DFT results

According to DFT (PBEsol), TiNb2Al in No. 131 has a density of states within about 0.2 eV of the Fermi level of 1.318 states/eV per atom. At the HSE06 hybrid DFT level, ScHfNO2 in No. 24 shows a computed smallest direct gap of 4.040 eV. At the SCAN+rVV10 level, Au2In2BiSb in No. 115 (+3% biaxial strain in the (001) plane) (remark: doubtful) shows an energy relative to the unstrained cell of 13.49 meV/atom. At the DFT (PBEsol) level, CuY3N2S2 in P-4m2 shows an elastic constant C13 of 88.40 GPa, an elastic constant C33 of 83.19 GPa, an elastic constant C44 of 3.67 GPa, a Poisson's ratio (Hill average) of 0.449, a longitudinal speed of sound in a polycrystal of 4.735 km/s and a transverse speed of sound in a polycrystal of 1.441 km/s. At the r2SCAN+rVV10 level, α-MoTe2 (+2% biaxial strain in the (0001) plane) shows a volume of 26.5 Å³ per atom. In the lab, unstrained MoTe2 (P63/mmc) shows a volume of 24.96 Å³/atom (diffraction). According to optPBE-vdW, Ag2CdSiS4 in No. 121 has a formation energy of -0.54 eV per atom. According to SCAN, BiCuO4 in Cmmm (+0.5% biaxial strain in the (001) plane) has a density of states within about 0.2 eV of the Fermi level of 0.374 states/eV per atom. According to DFT-LDA, WPtRu in No. 129 has a volume of 14.5 Å³ per atom. According to DFT-LDA, SrNi2Al in No. 166 has a computed band gap of 0.00 eV. At the rVV10 level, orthorhombic CuGeO3 in No. 51 (-0.5% biaxial strain in the (001) plane) (remark: not the ground state) shows a magnetic moment of 0.20 μB per atom. At the HISS+SOC level, LaZn5P in No. 123 shows a volume of 20.5 Å³ per atom. According to WC, ZnAl2O4 spinel in Fd-3m (-2.25% uniaxial strain along [110]) has a volume of 9.5 Å³ per atom. In experiments on unstrained ZnAl2O4 (Fd-3m), the volume is 9.44 Å³/atom (diffraction). At the DFT (PBEsol) level, LaRhGa5 in No. 123 shows a bulk modulus of 90 GPa. According to DFT (PBEsol), Lu2AgSn in No. 225 has a bulk modulus of 78 GPa. At the DFT-LDA level, K2NaLiS2 in P-4m2 shows an electron effective mass of 0.30 electron masses. According to DFT (PBEsol), Ti2GaN in R3m (remark: without LO-TO splitting) has a highest zone-center phonon of 616 cm⁻¹.